Bi2S3 (space group R-3m), +0.75% biaxial strain in the (0001) plane by PET-MAD-S 1.6+D3(BJ) (machine-learned potential) → volume 26.1 Å³ per atom [measured: unstrained Bi2S3 (Pnma): volume 24.91 Å³/atom (diffraction)]
sinoite (disilicon dinitride oxide), ε_[001] = -1%, uniaxial by PBEsol → mean electron effective mass 0.46 electron masses